CaLa2Y (R-3m)
functional: r²SCAN
volume: 38.0 Å³ per atom

intermetallic Mg6ZnBi (Amm2)
functional: r²SCAN
volume: 22.3 Å³ per atom

Tl2PtBr2Cl4 (I4/mmm)
functional: r2SCAN+rVV10
volume: 26.7 Å³ per atom

SnV2(PO4)3 (C2)
functional: r2SCAN+U
volume: 13.1 Å³ per atom

BiAlO4 (Cmmm)
functional: r²SCAN
volume: 11.2 Å³ per atom

Ni3(P2O7)2 (P-1)
functional: r2SCAN+U+rVV10
volume: 11.1 Å³ per atom

DyVB4 (Pbam)
functional: r²SCAN
volume: 10.0 Å³ per atom

Ca2Rh2B (C2/c)
functional: r²SCAN
volume: 18.2 Å³ per atom

barium copper arsenide Ba2CuAs3 (Fmmm)
functional: r2SCAN+rVV10
volume: 26.9 Å³ per atom

intermetallic HfMn2Ga4 (I4/mmm)
functional: r²SCAN
volume: 15.3 Å³ per atom

K4Tl2S5 (P-1)
functional: r2SCAN+rVV10
volume: 29.3 Å³ per atom

RbIrH2Cl8 (P-1)
functional: r2SCAN+rVV10
volume: 22.6 Å³ per atom

gadolinium yttrium fluoride GdYF6 (P-6)
functional: r²SCAN
volume: 13.7 Å³ per atom

Y6Cu2In (Immm)
functional: r²SCAN
volume: 26.7 Å³ per atom

intermetallic Ca3Mg4Ga4 (Immm)
functional: r²SCAN
volume: 23.5 Å³ per atom

intermetallic LaCoAl4 (Cmcm)
functional: r²SCAN
volume: 18.4 Å³ per atom
experimental value: LaCoAl4 (Pmma): volume = 18.40 Å³/atom (diffraction)

Ca2Ir3Si (R-3m)
functional: r²SCAN
volume: 17.2 Å³ per atom

vanadium gallium germanide V2GaGe2 (Cmce)
functional: r²SCAN
volume: 15.0 Å³ per atom

calcium lead zirconium oxide Ca2PbZrO6 (R3)
functional: r²SCAN
volume: 13.7 Å³ per atom

C8H6IN3 (Pna2_1)
functional: r2SCAN+rVV10
volume: 11.8 Å³ per atom

copper cobalt manganese oxide Cu2Co3MnO8 (P4_332)
functional: r2SCAN+U
volume: 9.5 Å³ per atom

Eu2SAt2 (R-3m)
functional: r2SCAN+rVV10
volume: 36.0 Å³ per atom

C8H10ClN3O2 (P-1)
functional: r2SCAN+rVV10
volume: 9.5 Å³ per atom
experimental value: volume = 9.83 Å³/atom (100 K, diffraction)

intermetallic ScZrRuIr (F-43m)
functional: r²SCAN
volume: 17.0 Å³ per atom